Within DFT-r2SCAN, NbRuP (Pnma, no. 62) is found to have a real part ε<sub>1</sub> of the complex permittivity for 633 nm light of 9.3 and an absorptive part ε<sub>2</sub> of the complex permittivity for 633 nm light of 31. In the lab, C4H4O2 (P21) shows a volume of 10.63 Å³/atom (190 K, diffraction). Within r2SCAN+rVV10, C<sub>4</sub>H<sub>4</sub>O<sub>2</sub> (P2<sub>1</sub>, no. 4) is found to have a mean atomic volume of 9.6 A^3/atom. Within DFT-r2SCAN, TiNbNi<sub>2</sub> (P4/mmm, no. 123) is found to have an EFG V<sub>zz</sub> (Ti) of 1.51 ×10²¹ V/m², a Ti quadrupolar asymmetry parameter η<sub>Q</sub> of 0.00, an absolute value of the nuclear quadrupole coupling constant of titanium of 9.03 MHz, a highest Ti NQR frequency of 1.94 MHz, an EFG V<sub>zz</sub> (Nb) of -0.98 ×10²¹ V/m² and a Nb quadrupolar asymmetry parameter η<sub>Q</sub> of 0.00. BaNi<sub>3</sub>(P<sub>2</sub>O<sub>7</sub>)<sub>2</sub> (P2<sub>1</sub>/c, no. 14) was studied in r2SCAN+U, where its hole effective mass at 4° from the c axis equals 5.2 mₑ, its hole mass along the b-axis equals 9.9 mₑ and its effective mass of holes at 4° to the bc-plane normal equals 21 mₑ.